Computed values

c-BN, at 2 GPa; GGA-PBEsol; volume 6 Å³ per atom; vs experimental value: BN (F-43m) at ambient pressure: volume 5.91 Å³/atom (diffraction)
Ti$_{2}$AlC MAX phase in P6$_{3}$/mmc, No. 194, +2% biaxial strain parallel to (0001); r²SCAN; volume 14 Å³ per atom